{"formula": "Sr5Al6", "sg": "P-6m2", "xc": "r2SCAN meta-GGA", "volume [Å³/atom]": 28.9}
{"formula": "Gd4Ga2O9", "sg": "P2_1/c", "xc": "Boltzmann equation in r2SCAN", "share of the lattice thermal conductivity that is tunnelling between modes at 300 K by the Boltzmann equation in r2SCAN [%]": 20.24, "mean width of the phonons, as a share of their frequency, at 300 K by the Boltzmann equation in r2SCAN [%]": 3.32}
{"formula": "SnO", "sg": "Pca2_1", "xc": "r2SCAN+rVV10", "volume [Å³/atom]": 19.0, "observed": "SnO (P4/nmm): volume = 17.48 Å³/atom (diffraction)"}
{"formula": "MgMo2O4", "sg": "Fd-3m", "xc": "HSE06 hybrid DFT", "calculated least direct gap [eV]": 2.62, "density [g/cm³]": 5.71, "energy above competing phases [meV/atom]": 121}
{"formula": "CaMn2O4", "sg": "Pbcm", "xc": "r2SCAN meta-GGA", "net magnetic moment [μB/atom]": 0.00}
{"formula": "LuP3O9", "sg": "Cc", "xc": "HSE06 hybrid DFT", "calculated least direct gap [eV]": 7.72}
{"formula": "CoGe2(110) surface", "sg": "Fm-3m", "case": "spin polarization neglected", "xc": "r2SCAN meta-GGA", "surface energy [J/m2]": 1.20}
{"formula": "Pb2Bi2O2S3", "sg": "C2/m", "xc": "perturbation theory (r2SCAN)", "electronic permittivity, as AMSET was given it": 10.0}
{"formula": "LaBO3", "sg": "Pnma", "xc": "r2SCAN meta-GGA", "volume [Å³/atom]": 12.4, "observed": "volume = 12.39 Å³/atom (296 K, diffraction)"}
{"formula": "CaTe3O8", "sg": "P4_2/m", "xc": "r2SCAN meta-GGA", "formation energy [eV/atom]": -1.52}
{"formula": "Bi3OSe3", "sg": "P6_3/m", "xc": "HSE06, intrinsic part, bands filled at 300 K", "spin Hall conductivity in HSE06 [ħ/e S/cm]": 189, "spin Hall conductivity in HSE06 with the spin along its own flow [ħ/e S/cm]": 244}
{"formula": "tetragonal scheelite BiVO4(114) surface", "xc": "r2SCAN+rVV10", "surface energy [J/m2]": 0.70}